When Li2SrTa2O7 (space group I4/mmm) (+2.4% biaxial strain in the (001) plane) is calculated with LDA (remark: without LO-TO splitting), the highest-frequency Γ mode without LO–TO splitting is 839 cm-1.

When WCrP2Cl2 (space group P-6m2) is calculated with PBEsol, the N(E) within ~0.2 eV of E_F is 0.824 states/eV per atom.

When TiTaSi4 (space group P21/m) (P21/m order with 67% unlike pairs) is calculated with r2SCAN, the N(E) within ~0.4 eV of E_F is 0.374 states/eV per atom.

When ordered PtGe0.25Si0.75 (space group Pm) (under biaxial strain of -3.6% in the (100) plane, other dimensions fixed) is calculated with LDA, the computed bandgap energy is 0.00 eV.

When an atomically thin sheet of boron nitride (BN) (uniaxial strain ε_xx = +1.2%, x ∥ shortest lattice vector) is calculated with HSEsol, the E_vac − E_VBM is 6.70 eV.

When ZrAlMo4N6 (space group P-3m1) is calculated with PBE, the ΔE_f is -0.63 eV/atom.

When Sr2HfTiO6 (space group Pmm2) (+2.4% shear strain between [001] and [010]) is calculated with PBEsol, the strain energy is 1.833 meV/atom and the shear stress is 1.905 GPa.

When ordered Mo0.75W0.25S2 (space group Pmm2) (-0.8% (010) biaxial strain) is calculated with GFN1-xTB (tight binding) (remark: doubtful: it relaxed to a cell whose proportions differ from the given one's by over 8%), the computed bandgap energy is 1.17 eV.

When Hg2AgF3 (space group P-3m1) is calculated with PBEsol, the ΔE_f is -0.89 eV/atom.

When BaPbZr2O6 (space group Cmmm) is calculated with r2SCAN, the electron band mass is 0.61 m₀.

When ZrPtSi (space group Pnma) is calculated with PBEsol, the volume per atom is 16.1 Å^3/atom. Measurements on ZrPtSi (Pnma) find a volume of 16.17 Å³/atom (295 K, diffraction).

When Ti5CN4 (space group I4/m) (+1.6% biaxial strain in the (001) plane) is calculated with PBE, the N(E) within ~0.2 eV of E_F is 0.403 states/eV per atom, the strain energy is 8.489 meV/atom and the half-trace of the in-plane stress tensor (compression negative) is 8.633 GPa.

We ran LAK on Sr2TiSnO6 (space group P4/mmm) (remark: doubtful) and found that its harmonic average of the effective mass of holes over crystal directions is 1.131 m₀.

We ran PBE on NiSnNb2O8 (space group C2/m) (remark: doubtful) and found that its harmonic average of the effective mass of holes over crystal directions is 7.180 m₀.

When ordered Hf0.5Ti0.5O2 (space group I-4m2) (+2.4% (001) biaxial strain) is calculated with RPBE, the computed E_g^dir is 2.583 eV.

When TiTaRu2 (space group P4/mmm) is calculated with MACE-MPA-0 (machine-learned potential), the volume per atom is 15.2 Å^3/atom.

We ran SCAN on ordered Al0.75In0.25N (space group Pm-3m) (under uniaxial strain of -3% in the [110] direction) (remark: doubtful) and found that its harmonic average of the effective mass of holes over crystal directions is 0.412 m₀.

We ran PBE on MgCdSn2Se4 (space group Cmmm) (+1.6% [001] uniaxial strain, lateral dimensions fixed) and found that its mean nearest-neighbour distance is 2.906 Å, its shortest Mg–neighbor distance in the first coordination shell is 2.854 Å and its longest Mg bond length in the first coordination shell is 2.912 Å.

We ran HSE06@PBE on KLi2BN2 (space group I4/mmm) and found that its computed E_g^dir is 5.338 eV.

We ran PBE on BaTi2O5 (space group C2/m) (+3% biaxial strain in the (001) plane) and found that its volume per atom is 13.3 Å^3/atom. Experiment gives unstrained BaTi2O5 (C2/m) a volume of 12.68 Å³/atom (diffraction).

We ran PBE on wurtzite beryllium telluride (-3.6% (0001) biaxial strain) and found that its wavenumber of the lowest-lying optical phonon at the Brillouin zone centre (negative if imaginary) is 67.49 cm-1 and its mean electronic dielectric constant ε_∞ is 7.545. Measurements on unstrained BeTe (zinc blende, F-43m) find an electronic permittivity of 7 (298 K, infrared reflection).

When Y3Au3Sb4 (space group I-43d) (-1.2% (001) biaxial strain) is calculated with PBEsol, the harmonic average of the effective mass of holes over crystal directions is 0.918 m₀, the strain energy is 3.478 meV/atom and the half-trace of the in-plane stress tensor (compression negative) is -1.977 GPa.

We ran HSE06@PBE on zinc silicon nitride (ZnSiN2) (space group P3m1) (under uniaxial strain of +1% in the [0001] direction) and found that its computed E_g^dir is 2.187 eV.

When MoReTe4 (space group P-6m2) is calculated with PBE+D3(BJ), the volume per atom is 24.0 Å^3/atom.